* PtCeBa₂O₆ [Fm-3m, cubic], neutral O vacancy, 40-atom host supercell: HSE06 theoretical widest gap near the Fermi level 2.800 eV, theoretical gap between filled and empty levels 2.800 eV
* ZrCa₆Se₈ [I4/mmm, tetragonal], I dopant on a Se site (6-fold site), substitution level 1/16: HSE06 theoretical widest gap near the Fermi level 2.549 eV, theoretical gap between filled and empty levels 0.000 eV
* scheelite-type LuVO4 [I41/a], Dy substituting for Lu, 25% Dy: HSE12s (remark: doubtful) theoretical widest gap near the Fermi level 4.474 eV, theoretical gap between filled and empty levels 4.474 eV [experiment: undoped LuVO4 (I41/amd): band gap 3.76 eV (optical absorption)]
* chalcopyrite magnesium silicon arsenide, Ca dopant on a Mg site, substitution level 1/16: sX-LDA theoretical widest gap near the Fermi level 1.516 eV, theoretical gap between filled and empty levels 1.516 eV [experiment: undoped MgSiAs2 (I-42d): optical gap 1.83 eV (at an unstated temperature)]
* AlGaPAs [P3m1, trigonal]: GW (G0W0 from r2SCAN) theoretical widest gap near the Fermi level 1.927 eV, theoretical gap between filled and empty levels 1.927 eV
* VNi₂PO₇ [Cm, monoclinic]: r2SCAN theoretical widest gap near the Fermi level 1.836 eV, theoretical gap between filled and empty levels 1.836 eV
* ordered Mg₀.₂₅Cd₀.₇₅Se [P3m1, trigonal]: HSE06 theoretical widest gap near the Fermi level 1.905 eV, theoretical gap between filled and empty levels 1.905 eV
* SnHgAg₂S₂Te₂ [Fmm2, orthorhombic]: r2SCAN0 theoretical widest gap near the Fermi level 1.110 eV, theoretical gap between filled and empty levels 1.110 eV
* KPO2F2 [Pnma]: HSE06 theoretical widest gap near the Fermi level 7.197 eV, theoretical gap between filled and empty levels 7.197 eV
* orthorhombic AgCNS [Pnnm], Se substituting for Ag, 1 in 8: HSE06 theoretical widest gap near the Fermi level 2.680 eV, theoretical gap between filled and empty levels 0.732 eV, net spin moment of the cell 1 μB [experiment: AgCNS (C2/c): band gap 3.4 eV (powder, nanostructure, diffuse reflectance)]
* SnInBr₃ [R3c, rhombohedral]: HSE06 theoretical widest gap near the Fermi level 2.099 eV, theoretical gap between filled and empty levels 2.099 eV
* AlGa₂InO₆ [R-3, rhombohedral]: LDA theoretical widest gap near the Fermi level 2.534 eV, theoretical gap between filled and empty levels 2.534 eV
* NbBiBa₂O₆ [C2/m, monoclinic], Sb dopant on a Bi site, substitution level 1/4: DD-RSH-CAM+SOC theoretical widest gap near the Fermi level 3.519 eV, theoretical gap between filled and empty levels 3.519 eV [experiment: NbBiBa2O6 (double perovskite, R-3): band gap 2.8 eV (film, 300 K, UV-vis-NIR absorption)]
* TlKCl₂ [P4/mmm, tetragonal]: mBEEF theoretical widest gap near the Fermi level 2.971 eV, theoretical gap between filled and empty levels 2.971 eV
* Mg2AgInSe4 [I-42m], Si substituting for In, 1 in 5: HSE06 theoretical widest gap near the Fermi level 2.043 eV, theoretical gap between filled and empty levels 0.000 eV
* ordered MoS₁.₇₅Te₀.₂₅ [P3m1, trigonal]: HSE12 theoretical widest gap near the Fermi level 0.514 eV, theoretical gap between filled and empty levels 0.514 eV